Calculated properties

Formula	Space group	lab value	Method	Remark	Result
SmOCl (samarium oxide chloride)	R-3m	-	DFT-HSE06	4f levels left out	theoretical smallest direct band-gap energy E$_{g}$,dir 5.89 eV
OsMg$_{2}$CaH$_{8}$	P-3m1	-	DFT-HSE06	-	theoretical smallest direct band-gap energy E$_{g}$,dir 4.68 eV
Ca$_{4}$LiSb$_{2}$N	I-4m2	-	DFT-HSE06	-	theoretical smallest direct band-gap energy E$_{g}$,dir 1.32 eV; theoretical E$_{g}$^SOC 1.00 eV
ordered Ge$_{0.5}$Si$_{0.5}$O$_{2}$	P-42$_{1}$m	-	DFT-HSE06	-	theoretical smallest direct band-gap energy E$_{g}$,dir 5.31 eV; crystal density 5.37 g/cm³; energy above the convex hull of competing phases 109 meV atom⁻¹
BiBr3	R-3	-	DFT-HSE06	-	theoretical smallest direct band-gap energy E$_{g}$,dir 3.55 eV
BiYO$_{2}$Se	I4mm	-	DFT-HSE06	-	theoretical smallest direct band-gap energy E$_{g}$,dir 2.63 eV
SiS$_{2}$ (silicon(IV) sulfide)	P2$_{1}$/c	-	DFT-HSE06	-	theoretical smallest direct band-gap energy E$_{g}$,dir 4.15 eV
cubic inverse perovskite Ca$_{3}$GeO	-	Ca3GeO (Imma): optical gap = 0.8 eV (from a Tauc plot for a direct gap, at room temperature, by diffuse reflectance, on a pressed powder)	DFT-HSE06	-	theoretical smallest direct band-gap energy E$_{g}$,dir 0.48 eV
Ta$_{9}$O$_{25}$P	I-4	-	DFT-HSE06	-	theoretical smallest direct band-gap energy E$_{g}$,dir 4.46 eV; crystal density 7.34 g/cm³
ZnSr$_{2}$As$_{2}$	Pmmn	-	DFT-HSE06	-	theoretical smallest direct band-gap energy E$_{g}$,dir 0.82 eV; crystal density 4.75 g/cm³; energy above the convex hull of competing phases 12 meV atom⁻¹
TaZn$_{4}$Li$_{3}$Se$_{8}$	P-4	-	DFT-r2SCAN	-	theoretical smallest direct band-gap energy E$_{g}$,dir 1.63 eV
CdTl$_{2}$Se$_{4}$	I-4	band gap = 0.84 eV (thiogallate type)	DFT-HSE06	-	theoretical smallest direct band-gap energy E$_{g}$,dir 0.91 eV